Calculated properties

Ti2Te2P [R-3m], 2D form, 1-layer-thick film by rev-vdW-DF2 → calculated electronic band gap 0.0 eV; vs measured: bulk Ti2Te2P (rhombohedral tetradymite type, R-3m): band gap = 0 eV (metallic, no gap)
(11-20) Sc2In2S surface [R-3m], thickness t = 7.0 Å by r2SCAN+SOC → electron work function 3.3 eV
As5Te7I [P1], Si replacing As (Si_As) (site 1 of 5), 1 out of 10 by rev-vdW-DF2 → substitution energy 0.5 eV
MgZnPt3Si [R3m] by r²SCAN → near-Fermi-level density of states (DOS, window half-width ≈ 0.4 eV) 0.236 states/eV per atom, Voigt–Reuss–Hill shear modulus 35.62 GPa, VRH-averaged elastic modulus E 99.95 GPa, ΔE_mix vs. R-3m Mg2Pt3Si and R-3m Zn2Pt3Si -13.51 meV/atom, Voigt-Reuss-Hill Poisson ratio ν_VRH 0.403